Calculated properties

formula  symmetry  system  measured  functional  valence band maximum below the vacuum level [eV]
ZrP2O6F2(0001) surface  P-3m1, trigonal  -  -  r2SCAN  8.30
alpha-V2O5  Pmmn  (001) surface  -  r2SCAN+U  9.07
Na7Sr8Mn8CuH48  Imm2  (100) surface  -  r2SCAN  3.02
1T-hafnium disulphide(0001) surface  P-3m1, trigonal  -  -  r2SCAN+D4  6.69
Mg4TiN4(110) surface  Cmcm, orthorhombic  -  -  r2SCAN  3.55
aluminium antimonide(110) surface  F-43m, cubic  -  ionisation energy = 5.22 eV ((110) face)  r2SCAN+rVV10  5.10
CdV2O6  Pbcn  (010) surface  -  r2SCAN+rVV10  8.07
X2-Y2SiO5  C2/c  (20-1) surface  -  r2SCAN  6.56